{"compound": "ScNbO4", "space_group": "C2/m", "method": "PBEsol", "theoretical Eg [eV]": 3.23, "lab value": "ScNbO4 (monoclinic wolframite-type, P2/c): band gap 4.8 eV (powder, UV-vis diffuse reflectance)"}
{"compound": "CdHgZnTe3", "space_group": "Pmm2", "method": "TASK", "theoretical Eg [eV]": 1.20}